Simulation summary

Heusler ScPd2Sn (space group Fm-3m), +1% uniaxial strain along [001] by DFT-LDA → calculated VBM–CBM gap 0.00 eV; vs expt.: unstrained ScPd2Sn (Fm-3m): band gap 0 eV (a metal, no gap)
F (space group P63/m), at 2 GPa by CHGNet 0.3.0+D3(BJ) (machine-learned potential) (remark: doubtful: it relaxed to a cell whose proportions differ from the given one's by over 8%; without LO-TO splitting) → ω_max(Γ) 1055 cm-1